First-principles data

crystal  space group  case  functional  remark  result  expt.
C1 Ti2  P4₂/mnm  on the lattice of Zr2C  PBEsol  -  phonon-limited basal-plane resistivity at room temperature 75.03 μΩ cm; phonon contribution to the c-axis resistivity at room temperature 47.64 μΩ cm; dimensionless electron–phonon coupling λel-ph 0.551; electron mean free path at room temperature 2.103 nm  -
Ta₂AlC MAX phase  -  -  PBEsol  -  phonon-limited basal-plane resistivity at room temperature 9.711 μΩ cm; phonon contribution to the c-axis resistivity at room temperature 49.31 μΩ cm; dimensionless electron–phonon coupling λel-ph 0.306; electron mean free path at room temperature 10.62 nm  resistivity 25.6 μΩ cm (ceramic), resistivity 23 μΩ cm (273 K)
rutile IrO₂  -  -3% uniaxial strain along [001]  r2SCAN  -  phonon-limited basal-plane resistivity at room temperature 7.514 μΩ cm; phonon contribution to the c-axis resistivity at room temperature 14.35 μΩ cm; dimensionless electron–phonon coupling λel-ph 0.176; electron mean free path at room temperature 14.51 nm  unstrained IrO2 (rutile, P42/mnm): resistivity 28 μΩ cm (single crystal, in the basal plane, 300 K, resistivity), resistivity 49 μΩ cm (single crystal, along c, 300 K, resistivity)
B4 Sc1 Ti1  P6/mmm  2 + 2 superlattice  PBEsol  -  phonon-limited basal-plane resistivity at room temperature 8.798 μΩ cm; phonon contribution to the c-axis resistivity at room temperature 16.79 μΩ cm; dimensionless electron–phonon coupling λel-ph 0.246; electron mean free path at room temperature 15.91 nm  -
Ga1 Pt2 Sc1  I4̄m2  -  r2SCAN  -  phonon-limited basal-plane resistivity at room temperature 17.54 μΩ cm; phonon contribution to the c-axis resistivity at room temperature 25.93 μΩ cm; dimensionless electron–phonon coupling λel-ph 0.401; electron mean free path at room temperature 7.737 nm  -
Ag1 Mg1 Sr4  P4/mmm  on the lattice of Ca4MgAg  r2SCAN  -  phonon-limited basal-plane resistivity at room temperature 28.94 μΩ cm; phonon contribution to the c-axis resistivity at room temperature 31.37 μΩ cm; dimensionless electron–phonon coupling λel-ph 0.354; electron mean free path at room temperature 6.262 nm  -
In1 Ir2 Ti1  I4/mmm  -  r2SCAN  -  phonon-limited basal-plane resistivity at room temperature 41.48 μΩ cm; phonon contribution to the c-axis resistivity at room temperature 4.829 μΩ cm; dimensionless electron–phonon coupling λel-ph 0.223; electron mean free path at room temperature 15.06 nm  -
Hf1 P1 S1  P4/nmm  -  r2SCAN  -  phonon-limited basal-plane resistivity at room temperature 23.44 μΩ cm; phonon contribution to the c-axis resistivity at room temperature 208.7 μΩ cm; dimensionless electron–phonon coupling λel-ph 0.681; electron mean free path at room temperature 4.856 nm  -
C4 Ti3 Zr1  I4/mmm  -  PBEsol  -  phonon-limited basal-plane resistivity at room temperature 17.92 μΩ cm; phonon contribution to the c-axis resistivity at room temperature 15.65 μΩ cm; dimensionless electron–phonon coupling λel-ph 0.208; electron mean free path at room temperature 17.59 nm  -
ScAuGe  P63mc  -  PBEsol  doubtful  phonon-limited basal-plane resistivity at room temperature 39.84 μΩ cm; phonon contribution to the c-axis resistivity at room temperature 112.0 μΩ cm; dimensionless electron–phonon coupling λel-ph 0.276; electron mean free path at room temperature 52.87 nm  resistivity 60 μΩ cm (polycrystal, 300 K)
C6 Hf2 Nb1 Ta3  P3m1  -  r2SCAN  -  phonon-limited basal-plane resistivity at room temperature 26.69 μΩ cm; phonon contribution to the c-axis resistivity at room temperature 27.29 μΩ cm; dimensionless electron–phonon coupling λel-ph 0.720; electron mean free path at room temperature 4.553 nm  -
N5 Nb2 V1 Zr2  P3m1  -  r2SCAN  -  phonon-limited basal-plane resistivity at room temperature 30.04 μΩ cm; phonon contribution to the c-axis resistivity at room temperature 203.6 μΩ cm; dimensionless electron–phonon coupling λel-ph 0.393; electron mean free path at room temperature 5.934 nm  -
Ca1 Sr2 Zn1  P4mm  -  r2SCAN  -  phonon-limited basal-plane resistivity at room temperature 30.29 μΩ cm; phonon contribution to the c-axis resistivity at room temperature 21.31 μΩ cm; dimensionless electron–phonon coupling λel-ph 0.251  -
B1 La1 N1 Rh1  P4/nmm  -  r2SCAN  doubtful  phonon-limited basal-plane resistivity at room temperature 17.43 μΩ cm; dimensionless electron–phonon coupling λel-ph 0.277  -
Ag2 Cd1 Pt1  P6̄m2  -  r2SCAN  doubtful  phonon-limited basal-plane resistivity at room temperature 4.877 μΩ cm; dimensionless electron–phonon coupling λel-ph 0.261  -
In6 Sc1 Y1  P4/mmm  -  r2SCAN  -  phonon-limited basal-plane resistivity at room temperature 20.38 μΩ cm; phonon contribution to the c-axis resistivity at room temperature 20.16 μΩ cm; dimensionless electron–phonon coupling λel-ph 0.526; electron mean free path at room temperature 6.168 nm  -
NbIrP  P-62m  -  PBEsol  doubtful  phonon-limited basal-plane resistivity at room temperature 190.1 μΩ cm; phonon contribution to the c-axis resistivity at room temperature 204.7 μΩ cm; dimensionless electron–phonon coupling λel-ph 0.826; electron mean free path at room temperature 1.811 nm  -
HfNbMo3  R3m  on the lattice of TaNbMo3  r2SCAN  -  phonon-limited basal-plane resistivity at room temperature 10.21 μΩ cm; phonon contribution to the c-axis resistivity at room temperature 12.53 μΩ cm; dimensionless electron–phonon coupling λel-ph 0.361; electron mean free path at room temperature 8.997 nm  -
Al1 Ti1  Cmme  -  PBEsol  doubtful: it relaxed to a cell whose proportions differ from the given one's by over 8%  phonon-limited basal-plane resistivity at room temperature 43.86 μΩ cm; phonon contribution to the c-axis resistivity at room temperature 44.97 μΩ cm; dimensionless electron–phonon coupling λel-ph 0.758; electron mean free path at room temperature 3.032 nm  Al1 Ti1 (P4/mmm): resistivity 31 μΩ cm (295 K); Al1 Ti1 (phase not stated): resistivity 48.5 μΩ cm (fused sample)
Ag1 Ba1 Cd1 Ge2  I4̄m2  -  r2SCAN  -  phonon-limited basal-plane resistivity at room temperature 20.91 μΩ cm; phonon contribution to the c-axis resistivity at room temperature 20.68 μΩ cm; dimensionless electron–phonon coupling λel-ph 0.348; electron mean free path at room temperature 11.06 nm  -
C1 N1 Ta1 Ti1  R3̄m  -  r2SCAN  -  phonon-limited basal-plane resistivity at room temperature 20.89 μΩ cm; phonon contribution to the c-axis resistivity at room temperature 52.60 μΩ cm; dimensionless electron–phonon coupling λel-ph 0.747; electron mean free path at room temperature 4.456 nm  -
Al3 Au1 In2 Sc3  P6̄2m  -  r2SCAN  -  phonon-limited basal-plane resistivity at room temperature 40.63 μΩ cm; phonon contribution to the c-axis resistivity at room temperature 49.74 μΩ cm; dimensionless electron–phonon coupling λel-ph 0.328; electron mean free path at room temperature 5.878 nm  -
Mo2 N5 Nb3  P6̄m2  -  r2SCAN  -  phonon-limited basal-plane resistivity at room temperature 84.66 μΩ cm; phonon contribution to the c-axis resistivity at room temperature 149.6 μΩ cm; dimensionless electron–phonon coupling λel-ph 1.778; electron mean free path at room temperature 2.305 nm  -
C1 Ge1 Mo2  R3m  on the lattice of V2CGe  PBEsol  -  phonon-limited basal-plane resistivity at room temperature 30.34 μΩ cm; phonon contribution to the c-axis resistivity at room temperature 40.30 μΩ cm; dimensionless electron–phonon coupling λel-ph 1.124; electron mean free path at room temperature 2.837 nm  -
Cu3 Sc4  R3̄m  on the lattice of Sc4Ir3  r2SCAN  -  phonon-limited basal-plane resistivity at room temperature 51.56 μΩ cm; phonon contribution to the c-axis resistivity at room temperature 56.87 μΩ cm; dimensionless electron–phonon coupling λel-ph 0.556; electron mean free path at room temperature 2.811 nm  -
Au1 Pt3  P6̄m2  -  r2SCAN  -  phonon-limited basal-plane resistivity at room temperature 13.73 μΩ cm; phonon contribution to the c-axis resistivity at room temperature 26.48 μΩ cm; dimensionless electron–phonon coupling λel-ph 0.603; electron mean free path at room temperature 5.015 nm  -
Al1 O1 Ti2  P6₃/mmc  -  r2SCAN  -  phonon-limited basal-plane resistivity at room temperature 49.60 μΩ cm; phonon contribution to the c-axis resistivity at room temperature 84.11 μΩ cm; dimensionless electron–phonon coupling λel-ph 0.476; electron mean free path at room temperature 3.445 nm  -
Ru4RhAl5  P4/mmm  -  r2SCAN  -  phonon-limited basal-plane resistivity at room temperature 7.866 μΩ cm; phonon contribution to the c-axis resistivity at room temperature 12.43 μΩ cm; dimensionless electron–phonon coupling λel-ph 0.347; electron mean free path at room temperature 9.695 nm  -
C2 Nb1 Ti1  P4/mmm  -  PBEsol  -  phonon-limited basal-plane resistivity at room temperature 16.11 μΩ cm; phonon contribution to the c-axis resistivity at room temperature 14.74 μΩ cm; dimensionless electron–phonon coupling λel-ph 0.512; electron mean free path at room temperature 6.470 nm  -
N1 Sc2 Sn1  R3̄m  -  r2SCAN  -  phonon-limited basal-plane resistivity at room temperature 13.18 μΩ cm; phonon contribution to the c-axis resistivity at room temperature 51.71 μΩ cm; dimensionless electron–phonon coupling λel-ph 0.226; electron mean free path at room temperature 11.50 nm  -
TaNb5N6  P-6m2  -  r2SCAN  -  phonon-limited basal-plane resistivity at room temperature 21.45 μΩ cm; phonon contribution to the c-axis resistivity at room temperature 21.27 μΩ cm; dimensionless electron–phonon coupling λel-ph 0.193; electron mean free path at room temperature 13.95 nm  -
C1 Hf1 N1 Ta1  R3m  -  PBEsol  doubtful  phonon-limited basal-plane resistivity at room temperature 15.27 μΩ cm  -